Simulation summary

At the DFT (PBE) level, Li2AlInW4O16 [C2] shows a V/N of 11.3 A^3/atom. According to PBE+D3(BJ), Sn2Te2SSe [Cm] has a V/N of 27.0 A^3/atom. According to MACE-MPA-0 (machine-learned potential), Y3ScB8 [P6/mmm] has a V/N of 11.5 A^3/atom. According to DFT (PBE), Hf2ZrNbTi4Si8 [Pmm2] has a V/N of 16.0 A^3/atom. At the DFT (PBE) level, Zr2CN [P-3m1] shows a V/N of 12.6 A^3/atom. At the DFT (PBEsol) level, Ca3NiTiO6 [R-3c] shows a V/N of 11.7 A^3/atom. At the Stillinger-Weber (force field) level, zinc-blende ZnS [F-43m] shows a V/N of 19.7 A^3/atom. Measurements on it find a volume of 20.51 Å³/atom (diffraction). According to DFT-LDA, BaCa2F6 [C2/m] has a V/N of 14.6 A^3/atom. At the DFT (PBE) level, SrAl2Si2 [P-3m1] shows a V/N of 22.8 A^3/atom. According to DFT (PBE), Ni3Sn4 [C2/m] has a V/N of 18.2 A^3/atom. Experiment gives it a volume of 17.86 Å³/atom (diffraction). According to MACE-MPA-0 (machine-learned potential), Hf2GeSi3N8 [Pm] has a V/N of 12.7 A^3/atom. At the DFT (PBE) level, rutile VO2 [P42/mnm] shows a V/N of 9.9 A^3/atom. In the lab, it shows a volume of 9.77 Å³/atom (diffraction).